Calculated properties

Within SCAN0, Ag2ZnSiS4 (space group Pc) (+3% uniaxial strain along [010], other dimensions held) is found to have a calculated E_g^dir of 3.902 eV. Experiment gives unstrained Ag2ZnSiS4 (Pc) an optical gap of 3.28 eV. Within rSCAN, intermetallic AgScInAl (space group Pmmm) (ε_[010] = -1.5%, uniaxial) is found to have a density of states N(E) averaged over approximately E_F ± 0.2 eV of 0.497 states/eV per atom and a ⟨v_F⟩ of 6.480 10⁵ m/s. strontium peroxide (SrO₂) (space group I4/mmm) (ε_[100] = -2%, uniaxial) was studied in HSE06 hybrid DFT, where its average volume per atom equals 13.8 Å3/atom. When unstrained SrO2 (I4/mmm) is measured, the volume is 13.76 Å³/atom (diffraction). the manganese rhodium cobalt silicide MnRhCoSi (space group F4̄3m) (biaxial ε_∥ = -2%, (001) plane) was studied in DFT-LDA, where its density of states N(E) averaged over approximately E_F ± 0.2 eV equals 0.525 states/eV per atom, its ⟨v_F⟩ equals 3.556 10⁵ m/s, its spin polarization near the Fermi level equals 7.14 %, its max. atomic spin moment m_s equals 3.103 μ_B, its magnetocrystalline anisotropy per atom (positive favours an easy axis over an easy plane) equals 0.106 meV per atom and its K_u equals 1.449 MJ/m³. Within WC, the lanthanum yttrium boride LaY₂B₆ (space group R3̄m) (biaxial ε_∥ = +3%, (0001) plane) is found to have a density of states N(E) averaged over approximately E_F ± 0.2 eV of 0.405 states/eV per atom. Al₂PAs (space group P4̄m2) was studied in GW (G0W0@PBE), where its calculated band gap E_g equals 2.10 eV. Within r2SCAN meta-GGA, Co₈P₈Te₅Se₃ (space group P1) (biaxial ε_∥ = -3%, (001) plane) is found to have a calculated E_g^dir of 0.713 eV. Within HSE12s, Ti4O5 (space group I4/m) (+2% uniaxial strain along [001]) is found to have a calculated band gap E_g of 0.00 eV.